Simulation summary

La2Zn5In in Amm2, no. 38; r²SCAN; modulus of elasticity in shear 42 GPa; elastic modulus 103 GPa
ZrNi2Al5 in I4/mmm, no. 139; r²SCAN; V/N 14.4 Å³ per atom
LuCoB4 in Pbam, no. 55; r²SCAN; bulk modulus B 226 GPa
CoAl2 in Fd-3m, no. 227, interstitial Ne atom; r²SCAN; E_bind (single Ne interstitial) -4.82 eV; lattice volume expansion due to a single neon interstitial 17.0 Å^3; change in total magnetization of the cell upon insertion of one Ne atom 0.00 μ_B
(010) RuIn2 surface in Fddd, no. 70; r²SCAN; electron work function 3.33 eV
Cu2Pd3Se4 in P2_1/c, no. 14; r²SCAN; modulus of elasticity in shear 26 GPa; elastic modulus 69 GPa
Bi2SiO5 in Cmc2_1, no. 36; r²SCAN; surface oxygen vacancy formation energy 3.46 eV
calcium ferrite-type CaAl2O4 in Pnma; r2SCAN+rVV10; V/N 9.3 Å³ per atom; vs experiment: CaAl2O4 (P21/c): volume 12.76 Å³/atom (diffraction)
W2Mn3Si in P63/mmc, (11-23) surface; r²SCAN; surface formation energy 2.79 J m⁻²
MgBe2Te3 in Cmc2_1, no. 36; r2SCAN+rVV10; calculated density 4.58 g cm⁻³; energy above the lowest-energy combination of other phases 34 meV per atom; energy of cohesion 3.47 eV per atom
(100) Pd2PtCu surface in Cmmm, no. 65; r²SCAN; electron work function 4.86 eV
LiAgSiF6 in P-31c; r2SCAN+rVV10; ΔHf -2.94 eV per atom